AgScP₂S₆ (P3̄1c) by r²SCAN+rVV10 -> mean linear CTE at 300 K 16.5 10⁻⁶/K, average Gruneisen parameter at 300 K 0.71, thermal pressure coefficient at 300 K 1.2 MPa/K, zero-point volume expansion 0.53 % of volume, volume V at T = 300 K 21.60 Å³/atom, crystal density (300 K) 3.13 g cm⁻³; vs measured: volume 21.28 Å³/atom (diffraction)
Sr₄BiO₆ (R3̄c) by r2SCAN -> Sr RMS displacement per axis at 0 K 0.042 Å, Bi RMS displacement per axis at 0 K 0.029 Å, O RMS displacement per axis at 0 K 0.068 Å
InGaS₃ (Cmc2₁) by r²SCAN and r²SCAN+rVV10 -> max. EO coefficient rij 3.07 pm/V, largest EO figure of merit n³r 34.7 pm/V, largest electro-optic n³r normalised to the permittivity along the field 2.77 pm/V
LiFeGe₂O₆ (C2/c), at 600 K by r²SCAN+U -> κL 3.0 W/(m·K), isotopically pure κph 3.0 W/(m·K), lattice thermal conductivity at a grain size of 100 nm 2.5 W/(m·K), phonon thermal diffusivity 0.86 mm²/s, volumetric heat capacity at constant volume 3.46 MJ/(m³ K), mode-heat-capacity-weighted average anharmonic linewidth as a percentage of frequency 6.7
sinoite (Si₂ON₂) by r2SCAN -> thermal-expansion term (dE_g/dT)_TE at 300 K -0.03 meV/K, lattice expansion contribution to the zero-point renormalization of the band gap -70 meV, thermal expansion contribution to the band gap renormalization at 300 K (including zero-point expansion) -72 meV
Y₃Mg₃IrCuAl (P6̄) by PBEsol with spin–orbit coupling -> electron-phonon interaction constant λel-ph 0.43, partial λ of the lowest three phonon branches relative to λ_tot 30 %, superconducting critical temperature Tc 0.36 K, anisotropic superconducting transition temperature 0.43 K, Tc (McMillan) 0.44 K, Allen–Dynes Tc 0.45 K
As₂Te₅ (C2/m), at 600 K by r²SCAN+rVV10 -> median free path of the heat carriers 3.8 nm, median group velocity vg of the heat carriers 1.4 km/s, median lifetime of the phonons responsible for heat conduction 3.3 ps
SrLaON (P4/mmm) by r2SCAN (remark: has imaginary modes; without LO-TO splitting) -> highest optical phonon frequency at Γ 292 cm^-1